First-principles data

| compound | space group | case | theory | remark | result | measured |
|---|---|---|---|---|---|---|
| Sb2SeTe2 | R3m | sheet, 2 layers | HSEsol | doubtful | electron affinity 5.20 eV | - |
| C14 Laves phase TiFe2 | P6_3/mmc | - | DFT-PBEsol | - | lattice parameter a 4.657 Å; cell length c 7.648 Å | a = 4.787, c = 7.815 Å (polycrystal, minor phase in as-cast NdFe11Ti ingot, XRD Rietveld) |
| Fe3Al2Si3 | P-1 | substitutional Bi impurity at the Si site (Bi(Si)) (11-fold site), 1 in 12 | WC | doubtful: it includes the strain energy of another functional's geometry | substitution energy E_sub 4.04 eV | - |
| Al2O3 | R-3 | neutral H at an interstitial site (H(i)), 40-atom cell, O-rich | MACE-MPA-0 (machine-learned potential) | - | energy of formation 0.96 eV | - |
| AlB3P4 | P-43m | - | DFT-PBE | - | calculated energy gap 0.95 eV | - |
| TaNbC2 | P-6m2 | substitutional W impurity at the Nb site (W(Nb)), 1 in 9 | PET-OMat-S (machine-learned potential) | - | substitution energy E_sub -0.18 eV | - |
| GaAl4As5 | Imm2 | - | HSE06@PBE | - | calculated minimum direct band gap 2.126 eV | - |
| CuSc (010) surface | Cmcm | 19.8 Å film | LDA (VWN) | doubtful: it includes the strain energy of another functional's geometry | specific surface energy 1.36 J/m2 | - |
| C54 TiGe2 | Fddd | - | DFT-PBEsol | - | volume per atom 15.5 A^3/atom | volume 15.97 Å³/atom (diffraction) |
| GaNbO4 | I-4m2 | - | DFT-r2SCAN | - | volume per atom 12.1 A^3/atom | GaNbO4 (C2): volume 12.59 Å³/atom (diffraction) |
| TiMoS4 | P-6m2 | substitutional Cl impurity at the S site (Cl(S)) (next to 3 Mo), 25% Cl | r2SCAN+D3(BJ) | doubtful | average DOS within approximately ±0.4 eV of the Fermi level 0.601 states/eV per atom | - |
| SnGe2SeTe2 (010) surface | Cm | 6.3 Å film | PW91 | - | electron affinity 4.24 eV | - |
| InGaN2 (11-20) surface | R3m | 5.0 Å film | PET-MAD-S 1.6 (machine-learned potential) | - | specific surface energy 1.57 J/m2 | - |
| alpha-GeS | - | sheet, 3 layers | DFT-r2SCAN | - | valence band maximum below the vacuum level 5.23 eV | GeS (orthorhombic (GeS-type, Pnma)): ionisation energy 5.7 eV (photoemission) |
| In2AlN3 | P3m1 | Ge substituting for Al (site 2 of 2), 1 in 6 | DFT-PBEsol | - | lattice parameter a 3.399 Å; cell length c 16.70 Å; average bond length at the dopant site (4 nearest neighbors) 1.979 Å; change in average atomic volume 1.079 % | - |
| Ga6P3SbAs2 | Pm | - | DFT (LDA) | doubtful: the gap is so narrow that the bands may be inverted | CBM effective mass 0.04 m0 | - |
| BeCo2Si | Fm-3m | (110) surface, 3.8 Å film | DFT-PBEsol | - | workfunction 5.02 eV | - |
| TaNbV2O10 | Pm | - | DFT-PBEsol | doubtful: it relaxed to a cell whose proportions differ from the given one's by over 8% | calculated energy gap 1.59 eV | - |
| MnS (001) surface | Fm-3m | 14.9 Å film | DFT-PBEsol | not the ground state; doubtful: the reference from which the result counts may be unsound | specific surface energy 0.44 J/m2 | - |
| TiNbSi4 | F222 | substitutional Zr impurity at the Ti site (Zr(Ti)), 1 in 6 | DFT-PBEsol | - | substitution energy E_sub 0.16 eV | - |
| TiGeSi (100) surface | Fdd2 | 3.7 Å film | PW91 | - | calculated energy gap 0.00 eV | - |
| Mo4S3Te5 | - | substitutional As impurity at the Te site (As(Te)) (site 2 of 5) in a sheet, 10% As | DFT-r2SCAN | - | average DOS within approximately ±0.4 eV of the Fermi level 0.339 states/eV per atom | - |
| Li3In | Fm-3m | - | DFT-r2SCAN | - | average DOS within approximately ±0.2 eV of the Fermi level 0.380 states/eV per atom; Fermi-surface average of v_F 8.923 10⁵ m/s | - |
| Ta3W2Cr3N4 | P4mm | - | revPBE | - | average DOS within approximately ±0.4 eV of the Fermi level 0.381 states/eV per atom | - |